First-principles data

[hybrid DFT (HSE06)] WO0.744S1.256 (#160), chemically disordered alloy: calculated band gap with spin-orbit coupling = 1.71 eV, least direct gap at the points calculated = 2.72 eV, calculated gap bowing = -0.50 eV
[DFT (r2SCAN)] Mg3ReH7 (#194), (21-30) surface, top layer a half layer of H, then 2 H (out of Mg2H3), Mg2H (out of Mg2H3), a half layer of H and Mg2Re2: calculated gap at face = 2.51 eV
[DFT (r2SCAN)] barium dititanate (#12), (001) surface, top layer a half layer of Ba, then O, from the bulk band edges: electron affinity = 2.2 eV
[r²SCAN with HSE06 band edges] Cu2HgSnSeS3 (#8), point defect V_{Hg}: transition level above valence band (0/-1) = 0.20 eV, transition level below conduction band (0/-1) = 0.42 eV, transition level above valence band (-1/-2) = 0.20 eV, transition level below conduction band (-1/-2) = 0.42 eV
[DFT (r2SCAN)] Hf3Si2 (P4/mbm), (100) surface, ending in half a plane of Hf over Si: work function = 3.8 eV
[r²SCAN+U+rVV10] Mo3SCl7 (#156) (remark: One compound that might be among its lowest competing phases, Mo15S19 (from the Materials Project, space group P6_3/m, with 68 atoms in its primitive cell), went uncalculated, so the energy above the hull may be too low): energy above hull = 18 meV/atom
[DFT (r2SCAN)] Ba6O5F (#12), (001) surface, top layer a half layer of Ba, then O2F: work function = 2.6 eV
[hybrid DFT (HSE06)] thallium antimony telluride (#166), (10-14) surface, top layer Te, then TlSb, from the bulk band edges: electron affinity = 4.1 eV
[hybrid DFT (HSE06)] zircon-type ZrSiO4, Y_{Zr}–H_{i} center: binding energy (positive if they attract) (Y_Zr(-1) + H_i(+1) → Y_Zr–H_i(0)) = 0.46 eV, binding energy (positive if they attract) (Y_Zr(-1) + H_i(-1) → Y_Zr–H_i(-2)) = -0.23 eV
[r²SCAN+U] Ca2Ni0.5Co0.5WO6 (P21/c), random alloy: volume = 12 Å³ per atom
[DFT (r2SCAN)] Sr2CuFeO3S (#129), point defect V_{S}^{0}, in the sulfur-rich limit: formation energy = 3.2 eV
[DFT (r2SCAN)] MnBe2 (#194), (10-10) surface, top layer a half layer of Mn2Be, then Mn2Be: work function = 4.4 eV
[r²SCAN with HSE06 band edges] bismuth phosphate (#11), point defect V_{Bi}: zero phonon line (electron capture at charge -2) = 3.16 eV, relaxation energy (electron capture at charge -2) = 1.36 eV, mean phonon energy (electron capture at charge -2) = 68 meV, lower bound on the Huang Rhys factor (electron capture at charge -2) = 19.9, classical barrier to nonradiative capture (electron capture at charge -2) = 0.60 eV, emission peak if radiative (electron capture at charge -2) = 1.80 eV
[r²SCAN with HSE06 band edges] MgZn3O4 (Pmn21), Cr on Mg's site, in the growth that favours it most (remark: further charges may be stable): formation energy with Fermi level at valence band top (charge +4) = -2.57 eV, formation energy with Fermi level at valence band top (charge +3) = -3.07 eV, formation energy with Fermi level at valence band top (charge +2) = -3.09 eV, formation energy with Fermi level at valence band top (charge +1) = -1.11 eV
[DFT (r2SCAN)] CaSeO3 (P21/c), (10-1) surface, ending in O over O and CaO: outer atoms move out from slab middle (O) = -0.01 Å
[r²SCAN with HSE06 band edges] ordered Ge0.3125Si0.6875 (#1), point defect N_{Ge}, 1a site, fractional coordinates 0.0, 0.87, 0.37, growth limit where the defect forms most readily: formation energy with Fermi level at valence band top (charge +1) = 3.49 eV, formation energy with Fermi level at valence band top (charge 0) = 3.50 eV, formation energy with Fermi level at valence band top (charge -1) = 4.18 eV